GW (G0W0 from PBE) gives ordered MoSe0.5Te1.5 (P3m1) (ε_biax = +1% in the (0001) plane, all other strains zero) a calculated E_gap of 0.87 eV.

DFT-PBEsol gives SnWO5 (Pmn21) a calculated E_gap of 0.75 eV.

revPBE gives cubic perovskite TiPbO3 (optimized from Pm-3m input geometry) a calculated E_gap of 1.63 eV.

DFT (LDA) gives SnCdSe2 (R-3m) (lattice fixed to that of PbSnSe2) (remark: doubtful: the gap is so narrow that the bands may be crossed or inverted) a calculated E_gap of 0.10 eV.

PBE0@PBE predicts that Hf3Si3N8 (R3) (on the lattice of Hf3Ge3N8) has a calculated E_gap of 3.85 eV.

DFT-PBE gives NbP (I41md) (biaxially strained by -1% in the (001) plane) a calculated E_gap of 0.00 eV. When unstrained NbP (non-centrosymmetric tetragonal, I41md) is measured, the band gap is 0 eV (metallic, no gap).

DFT-PBEsol gives ordered Na0.5Li2.5P (P3m1) (biaxially strained by -2% in the (0001) plane) a calculated E_gap of 0.74 eV.

WC predicts that a sheet of HfSe2 has a calculated E_gap of 0.55 eV.